| compound | space group | functional | net moment [μB/atom] | experimental value |
|---|---|---|---|---|
| monoclinic TlRuH2F8 | #12 | r2SCAN+rVV10 | 0.00 | - |
| MnCoNiGa | F-43m | r2SCAN | 1.26 | saturation moment per atom = 1.117 μB (5 K, SQUID magnetometry) |